Computed values

| compound | symmetry | system | method | computed band gap [eV] | experiment |
|---|---|---|---|---|---|
| ZnF2 | Pbcn | - | DFT (PBEsol) | 3.56 | ZnF2 (P42/mnm): band gap = 7.0 eV |
| PbHfSb2S2 | P4mm | - | DFT (r2SCAN) | 0.00 | - |
| rock-salt TiC | Fm-3m | - | RPBE | 0.00 | - |
| rhombohedral GeN2Zn | R-3m | - | PBE0@PBE | 2.35 | GeN2Zn (Pna21): band gap = 3.2 eV (powder, diffuse reflectance at room temperature) |
| CdZnSeTe | P3m1 | - | HSE06+D3(BJ) | 0.81 | - |
| HfSiO4 | P-6m2 | - | GW (G0W0 from PBE) | 7.04 | HfSiO4 (amorphous): band gap = 6.0 eV |
| CGe | - | two-dimensional (2D) nanosheet, -0.8% uniaxial strain along a shortest lattice vector | PBE+D3 | 2.05 | - |
| cubic O6SnSr2Ti | Fm-3m | - | hybrid DFT (HSE06) | 4.89 | - |
| w-BN | - | +3.38% shear strain between [1-100] and [11-20] | GW (G0W0 from PBE) | 6.75 | unstrained BN (phase not stated): band gap = 6.0 eV |
| tetragonal Ga4Mn3Ni9 | P4/mmm | -1.6% biaxial strain in the (001) plane | DFT (PBE) | 0.00 | - |
| ordered Sb2Se1.5Te1.5 | - | two-dimensional (2D) nanosheet, +0.75% uniaxial strain along a shortest lattice vector | HSE06@PBE | 0.92 | - |
| cubic KO3Ta | Pm-3m | - | hybrid DFT (HSE06) | 3.09 | band gap = 3.5 eV (powder, diffuse reflectance) |
| Si2GeSb4 | P21/m | - | HSE03 | 0.00 | - |
| tetragonal ordered Ge0.25Si0.75 | P-4m2 | - | DFT (PBE) | 0.38 | - |
| rhombohedral Li4Mg2PbSn | R-3m | +1.5% uniaxial strain along [0001] | DFT (r2SCAN) | 0.00 | - |
| L12 AuCu3 | Pm-3m | +1% uniaxial strain along [001] | DFT (r2SCAN) | 0.00 | unstrained AuCu3 (Pm-3m): band gap = 0 eV (a metal, no gap) |
| hexagonal H7Mg3Re | P63/mmc | - | WC | 2.56 | - |
| rhombohedral AlIn2O6Y | R3 | +0.8% uniaxial strain along [0001] | DFT (PBE) | 2.05 | - |
| tetragonal Li2O6PTa | P4/m | - | HSE06@PBE | 3.67 | - |
| trigonal CoRu | P3m1 | -2% biaxial strain in the (0001) plane | revPBE | 0.00 | - |
| WSnS2Te2 | Imm2 | -1% biaxial strain in the (100) plane | DFT (PBE) | 0.00 | - |
| ThTi2O6 | C2/m | - | HSE03 | 4.42 | - |
| trigonal La2LuO6Y | P3m1 | - | B3LYP | 6.05 | - |
| trigonal AlGa2N3 | P3m1 | +1.5% biaxial strain in the (0001) plane | DFT (PBE) | 2.32 | AlGa2N3 (alloy, P63mc): band gap = 4.09 eV (film, photoluminescence peak) |